| Crystal | Symmetry | System | Method | Remark | Result | experiment |
|---|---|---|---|---|---|---|
| CsCuClBr | Cmcm, no. 63 | - | BEEF-vdW | - | me* 0.36 m_e | - |
| TaNb6Pd | Pm-3 | - | MACE-MPA-0 (machine-learned potential) | - | arithmetic mean of the Voigt and Reuss shear moduli 52.06 GPa; E_VRH 141.9 GPa; elastic stiffness coefficient c11 268.1 GPa; elastic stiffness coefficient c12 125.5 GPa; elastic stiffness coefficient c44 42.10 GPa; VRH Poisson's ratio 0.363 | - |
| ZrNb₃C₃ | R3m, no. 160 | - | DFT (PBEsol) | - | formation energy from the elements -0.6 eV atom⁻¹ | - |
| orthorhombic SiS2 | Ibam | -1.5% uniaxial strain along [100], other dimensions held | HSE06+D3 | - | mean nearest-neighbour (NN) spacing 2.125 Å; shortest S nearest-neighbour distance 2.125 Å; d_max from S to its first coordination shell 2.125 Å | - |
| LiSn₂I₅ | C2, no. 5 | - | SevenNet-0 (machine-learned potential) | without LO-TO splitting | maximum zone-center phonon frequency (no LO-TO splitting) 180 cm⁻¹ | - |
| gold monochloride | I4₁/amd, no. 141 | biaxially strained by +1.5% in the (001) plane | DFT (r2SCAN) | doubtful | mean nearest-neighbour (NN) spacing 2.306 Å; shortest Au nearest-neighbour distance 2.306 Å; d_max from Au to its first coordination shell 2.306 Å | - |
| Zn4SSe2Te | P-4m2 | - | DFT (PBEsol) | - | elastic stiffness coefficient c13 51.38 GPa; elastic stiffness coefficient c33 84.65 GPa; elastic stiffness coefficient c44 37.80 GPa; VRH Poisson's ratio 0.306; speed of sound (longitudinal, polycrystalline) 4.386 km/s; polycrystalline transverse sound velocity 2.320 km/s | - |
| CsPbSe₃ | P1̄, no. 2 | - | DFT (PBEsol) | - | elastic Debye temperature θD 110.8 K | - |
| Mg₃Te₂S | Cc, no. 9 | - | vdW-DF3-opt2 | - | V/N 30 Å^3/atom | - |
| post-perovskite magnesium metagermanate | Cmcm, no. 63 | +0.75% [010] uniaxial strain | DFT (r2SCAN) | without LO-TO splitting | maximum zone-center phonon frequency (no LO-TO splitting) 753 cm⁻¹ | unstrained MgGeO3 (R-3): highest zone-centre phonon = 722 cm⁻¹ (powder, Raman and infrared spectroscopy) |
| SrMg₅Sb₄ | P3̄m1, no. 164 | - | DFT-LDA | - | me* 0.32 m_e | - |
| BaLu₂ZnSe₅ | I4/mcm, no. 140 | - | PET-MAD-S 1.6 (machine-learned potential) | - | min. optical phonon freq. at Γ (imag. as negative) 56.82 cm⁻¹ | - |
| ordered ScTa₀.₅Nb₀.₅Ge | P4̄m2, no. 115 | - | MACE-MPA-0 (machine-learned potential) | doubtful: the cell is unstable against strain in DFT | arithmetic mean of the Voigt and Reuss shear moduli 32.23 GPa; E_VRH 88.57 GPa; elastic stiffness coefficient c11 159.0 GPa; elastic stiffness coefficient c12 157.9 GPa; elastic stiffness coefficient c13 57.09 GPa; elastic stiffness coefficient c33 199.2 GPa | - |
| Zr2PdIrCu2In2 | P-4m2 | - | DFT (PBEsol) | - | K0 156 GPa | - |
| ordered In₀.₅Ga₀.₂₅Al₀.₂₅Sb | P3m1, no. 156 | - | hybrid DFT (HSE06) | - | K0 49 GPa | - |
| Ba2IrO4 | I4/mmm | +2.4% shear strain between [100] and [001] | hybrid DFT (HSE06) | - | min. optical phonon freq. at Γ (imag. as negative) 94.55 cm⁻¹ | - |
| normal spinel dizinc stannate | - | keeping the Zn₂PbO₄ lattice | hybrid DFT (HSE06) | - | calculated energy band gap 2.2 eV | - |
| TiMg₂ | P6/mmm, no. 191 | - | BEEF-vdW | - | formation energy from the elements 0.2 eV atom⁻¹ | - |
| Ba₈CuAu₃ | C2/m, no. 12 | - | HSEsol+SOC | - | electronic DOS in a window of about ±0.4 eV centered on the Fermi energy 0.813 states/eV per atom | - |
| ordered SrMgZnSi₁.₅Ge₀.₅ | C2, no. 5 | keeping the Sr₂Mg₂Au₂Si₃Ge lattice | DFT (r2SCAN) | - | min. optical phonon freq. at Γ (imag. as negative) 92.30 cm⁻¹ | - |
| ordered Mg₀.₂₅Zn₀.₇₅Se | P4̄3m, no. 215 | - | hybrid DFT (HSE06) | - | calculated energy band gap 2.7 eV | - |
| Rh2CuIn3 | Cmmm | - | hybrid DFT (HSE06) | without LO-TO splitting | maximum zone-center phonon frequency (no LO-TO splitting) 193 cm⁻¹ | - |
| ordered Cs₁.₅Rb₀.₅NaAs | P3m1, no. 156 | - | DFT (PBEsol) | - | V/N 38 Å^3/atom | - |
| PbSe | R3m | - | hybrid DFT (HSE06) | - | V/N 35 Å^3/atom | PbSe (Fm-3m): volume = 28.67 Å³/atom (298 K, diffraction) |